Simulation summary

| Crystal | Space group | Case | Method | Result | expt. |
|---|---|---|---|---|---|
| Ta3Mo | P2/m | - | DFT-PBEsol | volumetric mass density 15.57 g/cm3; mean nearest-neighbour (NN) spacing 2.774 angstrom; cell parameter a 2.842 angstrom; cell parameter along the b axis 4.550 angstrom; c 5.358 angstrom; conventional unit-cell parameter β 100.5 deg | - |
| Zr6CoAlSb | P-62c, No. 190 | - | DFT-PBEsol | volumetric mass density 6.921 g/cm3; mean nearest-neighbour (NN) spacing 2.771 angstrom; cell parameter a 7.831 angstrom; c 6.823 angstrom | - |
| TiWSi | P-62m, No. 189 | - | DFT-PBEsol | volumetric mass density 9.731 g/cm3; mean nearest-neighbour (NN) spacing 2.543 angstrom; cell parameter a 6.878 angstrom; c 3.246 angstrom; mean W-site bond distance (CN = 12) 2.799 angstrom | - |
| NaPb3 | P4/mmm, No. 123 | - | DFT-PBEsol | volumetric mass density 9.397 g/cm3; mean Na-site bond distance (CN = 12) 3.429 angstrom | - |
| NiAs-type CrSb | - | - | DFT-PBE | volumetric mass density 7.046 g/cm3; mean nearest-neighbour (NN) spacing 2.743 angstrom; cell parameter a 4.017 angstrom; c 5.862 angstrom; mean Cr-site bond distance (CN = 8) 2.790 angstrom | density = 7.11 g/cm³ (hexagonal, 298 K), a = 4.108, c = 5.44 Å (NiAs type, Cr-rich, alloy with 45.7 at.% Sb) |
| ScGa2AlSe6 | R3, No. 146 | - | DFT (LDA) | volumetric mass density 5.388 g/cm3; mean nearest-neighbour (NN) spacing 2.504 angstrom; cell parameter a 6.465 angstrom; c 17.50 angstrom; mean Se-site bond distance (CN = 4) 2.591 angstrom | - |
| HCrO2 | I4/m | - | DFT (r2SCAN) | volumetric mass density 3.562 g/cm3; mean nearest-neighbour (NN) spacing 1.435 angstrom; cell parameter a 10.28 angstrom; c 2.999 angstrom; minimum nearest-neighbour distance for Cr 1.905 angstrom | HCrO2 (bracewellite, Pnma): density = 4.47 g/cm³ (single crystal) |
| Ru3Co6Ni5 | P3m1, No. 156 | - | DFT-PBEsol | volumetric mass density 10.10 g/cm3; mean nearest-neighbour (NN) spacing 2.459 angstrom; cell parameter a 2.544 angstrom; c 27.88 angstrom; mean Ni-site bond distance (CN = 12) 2.506 angstrom | - |
| Hf2TiN3 | P-3m1 | - | DFT-PBE | volumetric mass density 11.21 g/cm3; mean nearest-neighbour (NN) spacing 2.214 angstrom; cell parameter a 3.159 angstrom; c 7.655 angstrom; mean Ti-site bond distance (CN = 6) 2.192 angstrom | - |
| GdRu3Si2 | P6/mmm, No. 191 | - | DFT-PBEsol | volumetric mass density 9.036 g/cm3; mean nearest-neighbour (NN) spacing 2.535 angstrom; cell parameter a 5.513 angstrom; c 3.607 angstrom; mean Gd-site bond distance (CN = 20) 3.292 angstrom | - |
| Mg4VN4 | P-43m, No. 215 | +2.4% equibiaxial strain in (001) | DFT-PBEsol | volumetric mass density 3.010 g/cm3; mean nearest-neighbour (NN) spacing 2.067 angstrom; shortest N–X distance (X in the first shell) 2.017 angstrom; d_max from N to its first coordination shell 2.167 angstrom; perpendicular strain ε_⊥ along the (001) normal -1.419 % | - |
| SiAl6 | C2/m, No. 12 | - | DFT-PBEsol | volumetric mass density 2.848 g/cm3; mean nearest-neighbour (NN) spacing 2.784 angstrom; cell parameter a 9.311 angstrom; cell parameter along the b axis 2.820 angstrom; c 8.485 angstrom; conventional unit-cell parameter β 95.99 deg | - |
| Pb2BiTaO6 | Amm2, No. 38 | - | DFT-PBEsol | volumetric mass density 8.982 g/cm3; mean nearest-neighbour (NN) spacing 2.068 angstrom; cell parameter a 8.066 angstrom; cell parameter along the b axis 6.326 angstrom; c 6.523 angstrom; mean Bi-site bond distance (CN = 6) 2.318 angstrom | - |
| Pt3RhAl4 | R3, No. 146 | - | DFT-PBE | volumetric mass density 11.22 g/cm3; mean nearest-neighbour (NN) spacing 2.582 angstrom; cell parameter a 6.936 angstrom; c 8.487 angstrom; mean Rh-site bond distance (CN = 7) 2.611 angstrom | - |
| TiSi3C4 | Cm, No. 8 | - | DFT (r2SCAN) | volumetric mass density 3.617 g/cm3; mean nearest-neighbour (NN) spacing 1.778 angstrom; cell parameter a 9.369 angstrom; cell parameter along the b axis 2.737 angstrom; c 6.837 angstrom; conventional unit-cell parameter β 109.3 deg | - |
| ZrMo2ReS8 | P3m1, No. 156 | - | PBE+D3(BJ) | volumetric mass density 5.514 g/cm3; mean nearest-neighbour (NN) spacing 2.436 angstrom; cell parameter a 3.259 angstrom; c 23.76 angstrom; mean Zr-site bond distance (CN = 6) 2.506 angstrom | - |
| PdCoSi | Amm2, No. 38 | - | DFT-PBEsol | volumetric mass density 8.523 g/cm3; mean nearest-neighbour (NN) spacing 2.309 angstrom; cell parameter a 3.452 angstrom; cell parameter along the b axis 10.93 angstrom; c 5.993 angstrom; Co-site bond distance averaged over the first neighbor shell 2.577 angstrom | - |
| TlSbO3 | R-3, No. 148 | - | DFT-PBE | volumetric mass density 6.137 g/cm3; mean nearest-neighbour (NN) spacing 2.136 angstrom; cell parameter a 5.406 angstrom; c 24.00 angstrom; mean Tl-site bond distance (CN = 3) 2.570 angstrom | a = 5.315, c = 21.514 Å (powder, X-ray diffraction) |
| Rh4Ti3Al | Im-3m | - | DFT-PBEsol | volumetric mass density 8.486 g/cm3; mean nearest-neighbour (NN) spacing 2.645 angstrom; cell parameter a 6.108 angstrom; mean Rh-site bond distance (CN = 8) 2.645 angstrom | - |
| Ga8N5As3 | P3m1, No. 156 | - | rev-vdW-DF2 | volumetric mass density 4.931 g/cm3; mean nearest-neighbour (NN) spacing 2.144 angstrom; cell parameter a 3.209 angstrom; mean As-site bond distance (CN = 3) 2.657 angstrom | - |
| NaF | P63/mmc, No. 194 | - | DFT (LDA) | volumetric mass density 2.491 g/cm3; mean nearest-neighbour (NN) spacing 2.195 angstrom; cell parameter a 3.801 angstrom; c 4.472 angstrom; minimum nearest-neighbour distance for Na 2.195 angstrom | NaF (Fm-3m): density = 2.79 g/cm³ (293 K) |
| LuPtCd2 | P4/mmm, No. 123 | - | DFT-PBEsol | volumetric mass density 12.56 g/cm3; mean nearest-neighbour (NN) spacing 2.869 angstrom; cell parameter a 4.058 angstrom; c 4.777 angstrom; mean Cd-site bond distance (CN = 12) 3.046 angstrom | - |
| SnSiO4 | P63mc, No. 186 | - | DFT-PBE | volumetric mass density 2.559 g/cm3; mean nearest-neighbour (NN) spacing 1.671 angstrom; cell parameter a 5.786 angstrom; c 9.434 angstrom; mean Sn-site bond distance (CN = 4) 1.920 angstrom | - |
| WNbSi4 | Cmme, No. 67 | - | DFT (r2SCAN) | volumetric mass density 7.698 g/cm3; mean nearest-neighbour (NN) spacing 2.635 angstrom; cell parameter a 4.590 angstrom; cell parameter along the b axis 7.983 angstrom; c 9.162 angstrom; mean Nb-site bond distance (CN = 10) 2.657 angstrom | - |